Calculated properties

Q: What does the Boltzmann equation for a metal (r2SCAN, scaled by Ziman's formula, with PBEsol's spin-orbit correction) give for ScHf3Os4 in Im-3m (spin-orbit: if heavy)?
A: The phonon-limited resistivity at 77 K from the Ziman formula (r2SCAN, including any spin-orbit correction) is 0.62 μΩ·cm.

Q: What does G₀W₀@r2SCAN (with r2SCAN's spin-orbit coupling added) give for orthorhombic tin(IV) pyrophosphate in P2_12_12_1, orthorhombic?
A: The minimum vertical band gap from one-shot GW with spin-orbit coupling is 7.42 eV and the theoretical ΔEg (direct minus fundamental, SOC-corrected G0W0) is 0.00 eV.

Task: estimate the DFT-r2SCAN result for HfZrOs2 in Fm-3m.
Answer: density 15.60 g cm⁻³, decomposition energy (negative if stable) 2 meV/atom, energy of cohesion 7.77 eV atom⁻¹ and Fermi-level density of states 0.14 per eV per atom

Q: What does DFT-r2SCAN give for the hexagonal iridium monoboride(11-20) surface in P-6m2, hexagonal?
A: The surface energy per unit area is 2.28 J m⁻².

Task: estimate the DFT-r2SCAN result for L10 NiCu.
Answer: bulk modulus K 193 GPa

Experiment gives NbSe2 (P63/mmc) a work function of 5.9 eV.
Q: What does r2SCAN+rVV10 give for the 1T-niobium diselenide(0001) surface?
A: The workfunction is 5.11 eV.

Q: What does DFT-r2SCAN give for monoclinic InSb2Se4Cl in C2/m, monoclinic?
A: The G-modulus is 13 GPa and the E is 33 GPa.

Task: estimate the r2SCAN+rVV10 result for the spinel magnesium scandium sulfide(210) surface.
Answer: surface energy per unit area 0.95 J m⁻²